First-principles data

Formula & Space group & Case & observed & Method & Remark & Result \\
\hline
W$_2$MoS$_6$ & P3m1, trigonal & -3% biaxial strain in the (0001) plane & - & r2SCAN+D3(BJ) & - & perpendicular strain ε$_⊥$ along the (0001) normal 1.579 % \\
Y$_3$Si$_6$N$_{11}$ & P4bm, tetragonal & -1% biaxial strain in the (001) plane & - & DFT-PBEsol & - & lattice parameter a 9.790 angstrom; lattice constant c 4.864 angstrom; theoretical density 4.198 g/cm3; average nearest-neighbor distance ⟨d$_{NN}$⟩ 1.807 angstrom; shortest Si nearest-neighbour distance 1.670 angstrom; maximum first-shell bond length around silicon 1.749 angstrom \\
HgZnSe$_2$ & R3m, rhombohedral & - & - & DFT-HSE06 & - & theoretical VBM–CBM gap 0.77 eV \\
HfMoS$_4$ & - & free-standing 2D crystal, +0.75% biaxial strain in its plane & - & DFT-r2SCAN & - & density of states N(E) averaged over approximately E$_F$ ± 0.2 eV 0.460 states/eV per atom \\
Ga2NP & P3m1 & -1.5% biaxial strain in the (0001) plane & - & DFT-PBE & - & average volume per atom 15.8 A^3/atom \\
m-HfO$_2$ & - & +1.5% biaxial strain in the (001) plane & unstrained HfO2 (monoclinic, P21/c): band gap 5.7 eV & HSE06@PBE & - & theoretical VBM–CBM gap 5.79 eV \\
Ti$_4$CN$_3$ & Pmmm, orthorhombic & +4.5% biaxial strain in the (001) plane, other dimensions held & - & DFT-PBE & - & density of states N(E) averaged over approximately E$_F$ ± 0.2 eV 0.417 states/eV per atom \\
HgSnS$_2$ & P4/mmm, tetragonal & - & - & MACE-MPA-0 (machine-learned potential) & - & average volume per atom 23.3 A^3/atom \\
Ru2WVO8 & Cmmm & - & - & optB88-vdW & doubtful: it includes the strain energy of another functional's geometry & ΔH$_f$ -1.91 eV/atom \\
Na2NbPO6 & R32 & - & - & MACE-MPA-0+D3(BJ) (machine-learned potential) & - & average volume per atom 14.1 A^3/atom \\
BaPbN$_2$C$_2$S$_2$Cl$_2$ & Pm, monoclinic & -2.4% uniaxial strain along [010], other dimensions held & - & WC & - & conduction-band effective mass 0.84 m_e \\
Co3O4 & Fd-3m & +0.75% uniaxial strain along [001] & - & PET-MAD-S 1.6 (machine-learned potential) & - & elastic strain energy 0.173 meV atom⁻¹; uniaxial stress σ (positive in tension) 0.773 GPa \\
NbIr3 & Pm-3m & - & - & DFT-r2SCAN & - & elastic constant C$_{44}$ 264.2 GPa \\
NaCl-type HgS & - & - & HgS (P3121): formation enthalpy -58.2 kJ/mol (298 K, red form) & PET-OMat-S (machine-learned potential) & - & ΔH$_f$ 0.04 eV/atom \\
RbNbO$_3$ & Amm2, orthorhombic & on the lattice of KNbO3 & - & DFT-HSE06 & - & theoretical minimum direct energy gap 3.941 eV \\
In$_3$GaSbAs$_3$ & Pmm2, orthorhombic & -1% biaxial strain in the (001) plane & - & DFT-r2SCAN & - & maximum first-shell bond length around arsenic 2.646 angstrom; perpendicular strain ε$_⊥$ along the (001) normal 1.018 % \\
zinc-blende InP & F-43m & - & hole mass 0.4 m_e (averaged) & WC & - & hole conductivity effective mass (directional harmonic mean) 0.095 m_e \\
HfCo$_2$ & Fd$\bar{3}$m, cubic & - & - & DFT-PBE & doubtful & net spin moment 0.41 μB/atom \\
α-Ta$_2$C & - & -1% biaxial strain in the (0001) plane & unstrained Ta2C (P-3m1): density 15 g/cm³; unstrained Ta2C (β, hexagonal, P-3m1): a = 3.103, c = 4.938 Å & DFT-PBEsol & - & lattice parameter a 3.067 angstrom; lattice constant c 4.953 angstrom; theoretical density 15.39 g/cm3; average nearest-neighbor distance ⟨d$_{NN}$⟩ 2.171 angstrom; shortest Ta nearest-neighbour distance 2.171 angstrom; maximum first-shell bond length around tantalum 2.171 angstrom \\
Hg2SeTe & R3m & +2% biaxial strain in the (10-10) plane & - & DFT (LDA) & - & average volume per atom 31.5 A^3/atom \\
L12 TaCo$_3$ & - & at 4.5 GPa & TaCo3 (Pm-3m) at ambient pressure: volume 12.36 Å³/atom (diffraction) & PET-MAD-S 1.6 (machine-learned potential) & - & average volume per atom 11.5 A^3/atom \\
rutile TiO2 & P42/mnm & -1% biaxial strain in the (001) plane & unstrained TiO2 (rutile, P42/mnm): electronic permittivity 7.37 (weighted mean over directions), refractive index 2.62 (smaller of the two principal indices), size of the birefringence 0.287 (at 589 nm) & DFT-r2SCAN & - & min. optical phonon freq. at Γ (imag. as negative) 84.09 cm^-1; average high-frequency dielectric constant 7.036; n$_{avg}$ (long-wavelength limit, mean over directions) 2.653; n$_e$ − n$_o$ 0.201 \\
AgNiAsCl & R3m & +1.6% biaxial strain in the (0001) plane & - & DFT-PBEsol & - & density of states N(E) averaged over approximately E$_F$ ± 0.2 eV 0.595 states/eV per atom; ⟨v$_F$⟩ 3.367 10⁵ m/s; elastic strain energy 2.386 meV atom⁻¹; mean in-plane normal stress in the tension-positive convention 1.169 GPa \\
B$_2$NP & P$\bar{6}$m2, hexagonal & - & - & DFT (LDA) & - & min. optical phonon freq. at Γ (imag. as negative) -222.9 cm^-1 \\